DFT results

compound & symmetry & case & method & remark & result & measured \\
\hline
intermetallic Zr$_6$RuIn & R$\bar{3}$, No. 148 & - & GAM & doubtful: it includes the strain energy of another functional's geometry & formation energy -0.10 eV/atom & - \\
CsCl-type RhIn & - & Mg$_{\mathrm{In}}$ center, 1 out of 16 & DFT-PBEsol & - & substitution energy -0.71 eV & - \\
LaRhPF & P4/nmm, No. 129 & (100) surface plane, 7.8 Å slab & DFT-PBEsol & - & density of states N(E) averaged over approximately E$_F$ ± 0.2 eV 0.344 states/eV per atom & - \\
Hf$_3$S$_3$Se$_2$Te & P3m1, No. 156 & Cl$_{\mathrm{Te}}$ center, 1 out of 4 & DFT-r2SCAN & doubtful: it includes the strain energy of another functional's geometry & substitution energy -1.24 eV & - \\
orthogersdorffite (nickel arsenic sulfide) & - & (100) surface plane, 11.2 Å slab & DFT-r2SCAN & - & surface energy 0.48 J m-2 & - \\
NbPtS$_3$Te & Pm, No. 6 & - & DFT (LDA) & - & computed bandgap energy 0.00 eV & - \\
intermetallic VRu$_2$Zn & Fm$\bar{3}$m, No. 225 & v$_{\mathrm{Ru}}$[0] center, 32-atom simulation cell, with respect to the elemental phases & DFT-HSE06 & doubtful: it includes the strain energy of another functional's geometry & ΔE$_f$ 2.16 eV & - \\
Cu3SbS4 & Pmn21 & Si substituting for Sb, 1 in 4 & DFT-r2SCAN & - & density of states N(E) averaged over approximately E$_F$ ± 0.4 eV 0.309 states/eV per atom & - \\
Zr5MnSb3 & P63/mcm & Nb substituting for Zr (8-fold site), 1 in 20 & DFT-PBEsol & doubtful: the cells may be in different spin or electronic states, so their differences needn't come from the stated change & electron spin polarization in an energy window around E$_F$ -0.96 %; total magnetization of the cell 4.991 μB; maximum site-projected spin moment 2.424 μB & - \\
alpha-tantalum & - & (001) surface plane, 4.9 Å slab & PET-OMAD-S (machine-learned potential) & - & surface energy 2.66 J m-2 & Ta (bcc, Im-3m): mean surface energy = 2.9 J/m² (best value, extrapolated to 0 K) \\
TiGeO$_4$ & P2$_1$/c, No. 14 & (001) surface plane, 7.4 Å slab & AM05 & - & CBM depth below vacuum 4.56 eV & - \\
intermetallic NiAu$_4$ & I4/m, No. 87 & (110) surface plane, 4.5 Å slab & DFT-PBEsol & - & E$_{vac}$ − E$_F$ 5.37 eV & - \\
Ca$_3$Pt$_4$Si$_2$ (calcium platinum silicide) & C2/m, No. 12 & As$_{\mathrm{Si}}$ center, 1 out of 6 & DFT-r2SCAN & - & lattice parameter a 10.60 Å; b 4.247 Å; lattice constant c 8.493 Å; average distance from the impurity site to the 4 nearest atoms 2.567 Å; ΔV$_{atom}$/V$_{atom}$ 0.702 % & - \\
SnSi$_5$ (tin silicide) & P3m1, No. 156 & V$_{\mathrm{Sn}}$[0] center (site 1 of 2), 36-atom supercell, Sn-rich conditions & DFT-PBEsol & - & ΔE$_f$ 1.16 eV & - \\
wurtzite cadmium telluride & P6$_3$mc, No. 186 & Ge$_{\mathrm{Te}}$ center, 5.56% Ge doping & DFT-r2SCAN & - & lattice parameter a 4.586 Å; lattice constant c 7.655 Å; average distance from the impurity site to the 4 nearest atoms 2.646 Å; ΔV$_{atom}$/V$_{atom}$ -1.198 % & - \\
Rb$_4$Au$_2$O (rubidium gold oxide) & C2/m, No. 12 & (010) surface plane, 6.5 Å slab & HISS+SOC & - & computed bandgap energy 1.97 eV & - \\
intermetallic CrIr$_3$ & P6$_3$/mmc, No. 194 & (0001) surface plane, 8.5 Å slab & DFT-PBEsol & - & surface energy 2.89 J m-2 & - \\
intermetallic Pt$_4$NiAu & P4/mmm, No. 123 & - & r2SCAN+rVV10 & doubtful: it includes the strain energy of another functional's geometry & formation energy -0.03 eV/atom & - \\
intermetallic PdCu$_4$In & F$\bar{4}$3m, No. 216 & Fe$_{\mathrm{Cu}}$ center, 1 out of 16 & DFT-HSE06 & - & density of states N(E) averaged over approximately E$_F$ ± 0.4 eV 0.276 states/eV per atom; electron spin polarization in an energy window around E$_F$ -4.62 %; total magnetization of the cell 3.45 μB; maximum site-projected spin moment 3.473 μB & - \\
tetragonal LaNaRb2F6 & I4/m & (1 0 0) face, film 6.3 angstroms in thickness & HISS & - & ionization potential 9.32 eV & - \\
Hf2CoSn & P21/m & (010) surface, 5.4 Å film & DFT-HSE06 & - & E$_{vac}$ − E$_F$ 4.10 eV & - \\
YZr$_4$N$_4$ (yttrium zirconium nitride) & I4/m, No. 87 & (001) surface plane, 9.1 Å slab & DFT (LDA) & doubtful: it includes the strain energy of another functional's geometry & surface energy 1.78 J m-2 & - \\
intermetallic MnCoPdAu$_6$ & Cm, No. 8 & - & PBEsol+DMFT & - & largest long-lived d-shell local moment in the paramagnetic state 4.010 μB; maximum equal-time d-shell moment 4.087 μB & - \\
intermetallic Sr$_3$CaZn$_2$ & - & (110)-oriented slab, ≈8 Å thick, Ca → Cd substitution at the outermost Ca sites & DFT-r2SCAN & - & density of states N(E) averaged over approximately E$_F$ ± 0.2 eV 0.874 states/eV per atom & - \\
Li$_2$Ba$_2$ZrS$_5$ (lithium barium zirconium sulfide) & C2/m, No. 12 & (010) surface plane, 6.0 Å slab & DFT-PBEsol & - & computed direct band gap 0.369 eV & - \\
MgHgSi$_2$P$_4$ & I$\bar{4}$, No. 82 & In$_{\mathrm{Mg}}$ center, 1 out of 8 & AM05 & doubtful: it includes the strain energy of another functional's geometry & substitution energy 1.58 eV & - \\
intermetallic AuCu$_5$Sn$_4$Bi$_2$ & P3m1, No. 156 & - & r2SCAN+SOC & - & density of states N(E) averaged over approximately E$_F$ ± 0.4 eV 0.385 states/eV per atom & - \\
intermetallic Sr$_2$MgAu & P4/mmm, No. 123 & (110) surface plane, 16.1 Å slab & DFT-r2SCAN & - & E$_{vac}$ − E$_F$ 2.58 eV & - \\
Ba$_2$ZrTiO$_6$ (barium zirconium titanium oxide) & Fm$\bar{3}$m, No. 225 & Ti$_{\mathrm{i}}$[0] center, 40 atoms/cell & DD-RSH-CAM & doubtful: the moment doesn't fit the electron count, so bands are partly filled on this k-mesh & computed largest energy gap near the Fermi level 2.667 eV; computed energy of the lowest unoccupied state relative to the highest occupied state 0.000 eV; total magnetization of the cell 2.5 μB; maximum site-projected spin moment 1.442 μB & undoped Ba2ZrTiO6 (alloy, Pm-3m): band gap = 3.3 eV (diffuse reflectance) \\
Sc$_6$IrAs$_2$ (scandium iridium arsenide) & P$\bar{6}$2m, No. 189 & - & DFT-r2SCAN & - & formation energy -1.02 eV/atom & - \\
TiPt2Cu & I4/mmm & Ta substituting for Ti, 12.5% Ta & DFT-PBEsol & - & density of states N(E) averaged over approximately E$_F$ ± 0.4 eV 0.400 states/eV per atom & - \\
LaTeO4F & C2/m & neutral O vacancy (site 1 of 3), 28-atom cell, from the pure elements & r2SCAN+D4 & doubtful: it includes the strain energy of another functional's geometry & ΔE$_f$ 0.68 eV & - \\